Simulation summary

Ti6CoPd (I4/mmm, tetragonal) by DFT (r2SCAN) -> V/N 16 Å³ per atom
HgCu7 (Fm-3m, cubic) by OFR2 -> V/N 13 Å³ per atom
Ag3In2 (P-3m1, trigonal) by TM -> V/N 21 Å³ per atom
LiHf2Cl6 (P-31m), at 1 GPa by PET-OMat-S (machine-learned potential) -> V/N 21 Å³ per atom
Mg3TeSe2 (Immm, orthorhombic), (010) plane strained biaxially by -2% by WC -> V/N 22 Å³ per atom
TiAgGa (P6_3/mmc, hexagonal), (0001) plane strained biaxially by +0.5% by SevenNet-0 (machine-learned potential) -> V/N 17 Å³ per atom
Sc2Se3 (Fddd, orthorhombic), uniaxial strain ε = +1.5% along [001] by MACE-MPA-0 (machine-learned potential) -> V/N 25 Å³ per atom
TiCr2TaC2 (P6_3/mmc, hexagonal) by PET-OMat-S (machine-learned potential) -> V/N 11 Å³ per atom
K2PbCl4 (C2/m, monoclinic), (001) plane strained biaxially by -0.8% by PET-OMAD-S (machine-learned potential) -> V/N 30 Å³ per atom
BaCaCuZn4Ge3 (P-4m2, tetragonal), (001) plane strained biaxially by +1.5% by DFT (PBEsol) -> V/N 20 Å³ per atom
Hf2Ni2Au (P4/mbm) by DFT (r2SCAN) -> V/N 16 Å³ per atom
TaHf2C2 (R-3m, rhombohedral) by DFT (r2SCAN) -> V/N 14 Å³ per atom
HfSiGe2O8 (P-1), P-1 order with 67% unlike pairs by hybrid DFT (HSE06) -> V/N 10 Å³ per atom
Mg4Sc6HfZr (I4/mmm, tetragonal) by DFT (PBEsol) -> V/N 23 Å³ per atom
Ru3Ni (Pmm2, orthorhombic), (001) plane strained biaxially by -0.75% by CHGNet 0.3.0 (machine-learned potential) -> V/N 13 Å³ per atom
CuCdAlTe3 (Cm, monoclinic) by vdW-DF-cx -> V/N 30 Å³ per atom
K2N2Cl (C2/m, monoclinic), uniaxial strain ε = +2.25% along [100] by DFT (LDA) -> V/N 21 Å³ per atom
1T-NbTe2 (P-3m1), -1.6% uniaxial strain along [11-20] by r2SCAN+D3(BJ) -> V/N 27 Å³ per atom; vs experiment: unstrained NbTe2 (C2/m): volume = 26.20 Å³/atom (diffraction)
Sr2Y2O2S3 (C2/m, monoclinic) by DFT (r2SCAN) -> V/N 22 Å³ per atom
Pd2Bi (Cmc2_1, orthorhombic) by hybrid DFT (HSE06) -> V/N 19 Å³ per atom
SbF5 (I4/m) by rev-vdW-DF2 -> V/N 14 Å³ per atom
CaPdPtGe2 (I-4m2, tetragonal) by HSE12 -> V/N 19 Å³ per atom
Ba3SrFe2O6 (C2, monoclinic) by MACE-MPA-0 (machine-learned potential) -> V/N 18 Å³ per atom
KNiO6I (P312, trigonal), uniaxial strain ε = +2.4% along [0001] by hybrid DFT (HSE06) -> V/N 15 Å³ per atom
YNbSe4 (I4_1/a, tetragonal), external pressure of 6 GPa by DFT (PBEsol) -> V/N 23 Å³ per atom
La2SnO (P4/nmm, tetragonal) by SevenNet-0 (machine-learned potential) -> V/N 27 Å³ per atom
MgHfTiO5 (Cmc2_1, orthorhombic), (001) plane strained biaxially by +2.4% by DFT (PBEsol) -> V/N 13 Å³ per atom
Na2TaVS4 (P-6, hexagonal) by DFT (PBEsol) -> V/N 17 Å³ per atom
Sc4Rh8Zn2InGa (I4/mmm, tetragonal) by DFT (r2SCAN) -> V/N 15 Å³ per atom
Lu2ScAlO6 (C2/m, monoclinic), uniaxial strain ε = +1.5% along [010] by DFT (PBEsol) -> V/N 11 Å³ per atom
D019 Ni3In, alternating spin-up and spin-down (0001) planes by OFR2 -> V/N 13 Å³ per atom
HfZrO4 (I4_1/a, tetragonal) by MACE-MPA-0+D3(BJ) (machine-learned potential) -> V/N 11 Å³ per atom